Calculated properties

compound & symmetry & system & method & mean atomic volume [A^3/atom] & experimental value \\
\hline
Bi$_2$PbSb$_2$Te$_7$ & P3m1 & - & rev-vdW-DF2 & 33.8 & - \\
CN$_3$Nb$_3$Ta & Pmm2 & - & r²SCAN & 10.9 & - \\
trigonal tellurium & - & +0.8% uniaxial strain along [11-20] & WC & 31.9 & unstrained Te (P3121): volume = 33.94 Å³/atom (diffraction) \\
ordered In$_{0.5}$Al$_{0.5}$N & P3m1 & P3m1 order with 38% unlike pairs & PBE & 13.3 & - \\
ordered PtGe$_{0.25}$Si$_{0.75}$ & Pmc2$_1$ & +1% uniaxial strain along [010] & PBE & 15.8 & - \\
BaMnZn$_2$ & P4/mmm & spins alternating (110) planes & PBE & 22.3 & - \\
ordered CdS$_{0.5}$Te$_{0.5}$ & Cm & +2% biaxial strain in the (010) plane & r²SCAN & 30.7 & - \\
C$_3$TaWZr & P-3m1 & -0.8% uniaxial strain along [1-100] & PET-MAD-S 1.6 (machine-learned potential) & 11.4 & - \\
Co$_6$Ni$_6$Tb$_2$V$_5$ & R-3m & - & PBE & 13.2 & - \\
HfMo$_2$O$_8$Zr & C222 & - & MACE-MPA-0 (machine-learned potential) & 14.2 & - \\
B$_2$Ga$_3$InN$_6$ & P3m1 & - & PET-OMAD-S (machine-learned potential) & 10.2 & - \\
AuCu2Sn3 & Cm & -1.5% biaxial strain in the (001) plane & r2SCAN+D3(BJ) & 19.4 & - \\